Computed values

Compound, Space group, Case, Method, Remark, Result, measured
Sn4S5Se3, "P3m1, trigonal", "nanosheet, 1L", PBE+D3(BJ), -, energy of cleavage 0.3 J/m^2, -
NiAl7, "C2/m, monoclinic", "neutral interstitial hydrogen atom, pure-element reservoirs, 32-atom supercell", DFT-LDA, doubtful: it includes the strain energy of another functional's geometry, formation energy 0.2 eV, -
antiperovskite potassium auride oxide, -, "nitrogen-on-oxygen substitution, 1 of 7 replaced", DFT (PBEsol), -, energy of substitution 5.2 eV, -
SnPtS2Se2, "P2/m, monoclinic", "nanosheet, number of layers: 2", HSE06@PBE, -, computed E_gap 1.3 eV, -
InSe (indium(II) selenide), "R3m, rhombohedral", "nanosheet, 1L", r2SCAN meta-GGA, -, electron affinity χ 4.2 eV, "InSe (layered, R3m): electron affinity 4.45 eV (few layers)"
AlTaO4 (aluminum orthotantalate), "P2/c, monoclinic", "(001) face, film 4.9 angstroms in thickness", HSE06@PBE, -, computed lowest direct bandgap 4.581 eV, -
TiGeO4, Cmmm, "(010) surface, 9.6 Å film", DFT (PBE), -, surface energy γ 1.0 J/m^2, -
rutile GeO2, P42/mnm, -, MS2, doubtful: it includes the strain energy of another functional's geometry, formation energy from the elements -1.7 eV/atom, formation enthalpy -580.1 kJ/mol (298.15 K)
SrCu2O3, "Cmmm, orthorhombic", "neutral interstitial lithium atom, pure-element reservoirs, 36-atom supercell", DFT (PBEsol), -, formation energy -1.4 eV, -
HfTi2N3(110) surface, "I4/mmm, tetragonal", film 8.7 angstroms in thickness, DFT (PBEsol), -, mean nearest-neighbour (NN) spacing 2.055 Å; height difference between the highest and lowest nuclei in the film 6.659 Å; minimum interatomic distance 1.986 Å, -
LaBC(100) surface, "I4mm, tetragonal", film 8.0 angstroms in thickness, LDA+SOC, -, electron affinity χ 1.9 eV, -
4H-carborundum(10-10) surface, -, "slab thickness 10.7 Å, H-passivated", r2SCAN meta-GGA, -, computed E_gap 3.0 eV, "bulk SiC (4H, P63mc): band gap 3.2 eV (indirect)"
RuRhAl2, P4/mmm, "(110) surface, 8.4 Å film", PET-OMat-S (machine-learned potential), -, surface energy γ 2.0 J/m^2, -
In2AlPAs2(010) surface, "Cm, monoclinic", film 4.2 angstroms in thickness, HSE06@PBE, -, ionization potential (IP) 5.8 eV, -
AlBNP(010) surface, "Cm, monoclinic", film 6.1 angstroms in thickness, DFT (PBEsol), -, computed E_gap 1.2 eV, -
MgCuSe2, Pmn21, "(100) surface, 8.0 Å film", DFT (PBEsol), -, mean nearest-neighbour (NN) spacing 2.377 Å; height difference between the highest and lowest nuclei in the film 6.723 Å; minimum interatomic distance 2.285 Å, -